DFT results

Compound; Space group; Case; expt.; Functional; Remark; Result
C49 TiSi2; -; [100]–[010] shear strain: +3%; -; LDA; -; "average nearest-neighbor distance ⟨d_NN⟩ 2.468 Å; minimum distance from Si to its nearest neighbors 2.379 Å; longest center-to-vertex distance in the Si coordination polyhedron 3.107 Å"
wurtzite ZnS; No. 186; -; ZnS (F-43m): highest zone-centre phonon 278 cm⁻¹ (at 16 K, by Raman scattering); PET-OMat-S (machine-learned potential); without LO-TO splitting; highest-frequency Γ mode without LO–TO splitting 323 cm-1
cubic FePd; No. 221; -; -; MACE-MPA-0 (machine-learned potential); not the ground state; formation energy 0.06 eV per atom
InAlPSb; P3m1; on the lattice of GaAlPSb; -; LDA; -; theoretical direct band gap 0.291 eV
HfGe2Si3N8; Pm; -0.8% biaxial strain in the (100) plane; -; PBEsol; -; "elastic strain energy 1.482 meV per atom; average in-plane stress (tensile positive) -2.505 GPa"
hexagonal MoReSe4; No. 187; same cell size and shape as MoReS4; -; LDA; -; electronic density of states near the Fermi level (within about 0.2 eV) 0.453 states/eV per atom
monoclinic Pt2NiCd; No. 12; -; -; rSCAN; -; "electronic density of states near the Fermi level (within about 0.2 eV) 0.951 states/eV per atom; ⟨v_F⟩ 3.417 10⁵ m/s"
TiSiC2; P63mc; -; -; PBEsol; doubtful; hole effective mass m_h* harmonically averaged over directions 1.559 mₑ
tetragonal ScAlN2; No. 123; (110) biaxial strain, ε_∥ = +1.6%, ε_⊥ = 0; -; MACE-MPA-0 (machine-learned potential); -; min. optical phonon freq. at Γ (imag. as negative) -120.6 cm-1
rhombohedral TiMoN2; No. 166; -; -; PBEsol; -; formation energy -1.16 eV per atom
monoclinic Cd2SiMoO7; No. 8; uniaxial [010] strain of -2%; -; PBEsol; -; "elastic strain energy 0.998 meV per atom; uniaxial stress σ (positive in tension) -0.966 GPa"
rhombohedral Ge5SiN8; No. 166; biaxially strained by -1.5% in the (0001) plane; -; PET-OMat-S+D3(BJ) (machine-learned potential); -; volume per atom 9.4 Å^3/atom
Ti2Si4C5; R-3m; -; -; rVV10; -; formation energy -0.21 eV per atom
hexagonal Y3Ni13B2; No. 191; under 1.5 GPa; -; r²SCAN; -; "electronic density of states near the Fermi level (within about 0.4 eV) 0.663 states/eV per atom; spin polarisation in the vicinity of the Fermi level -26.84 %; maximum site-projected spin moment 0.386 μ_B"
In2GeSnO7; Cm; -; -; PBEsol; -; ⟨d_NN⟩ (Sn site, 4-fold coordination) 1.972 Å
cubic Si3C5; No. 215; biaxially strained by -2.25% in the (001) plane; -; r²SCAN; without LO-TO splitting; highest-frequency Γ mode without LO–TO splitting 954 cm-1
HfTiO4; P21212; -; HfTiO4 (orthorhombic, Pbcn): optical gap 3.42 eV (nanostructure, nanocrystalline sputtered film, allowed indirect transition, optical transmission); r²SCAN0; -; theoretical bandgap 5.47 eV
triclinic SnSiGeO6; No. 1; biaxially strained by -4.5% in the (001) plane; -; r²SCAN+rVV10; doubtful; hole effective mass m_h* harmonically averaged over directions 6.452 mₑ
trigonal CdHgSSe; No. 156; -; -; PBE+D3(BJ); -; theoretical bandgap 0.00 eV
monoclinic CdZnW2O8; No. 3; uniaxial [001] strain of -0.8%; -; PBE; doubtful; hole effective mass m_h* harmonically averaged over directions 1.132 mₑ
monoclinic FeCo2Pd; No. 12; -; -; EAM (force field); without LO-TO splitting; highest-frequency Γ mode without LO–TO splitting 309 cm-1
hexagonal InAlS3; No. 194; under 6 GPa; -; HSE06@PBE; -; theoretical bandgap 2.40 eV
hexagonal LaPd2; No. 191; biaxially strained by +2% in the (0001) plane; -; PBEsol; -; volume per atom 22.0 Å^3/atom
trigonal Hg6S2Se3Te; No. 156; biaxially strained by +1% in the (0001) plane; -; PET-OMAD-S+D3(BJ) (machine-learned potential); -; volume per atom 27.8 Å^3/atom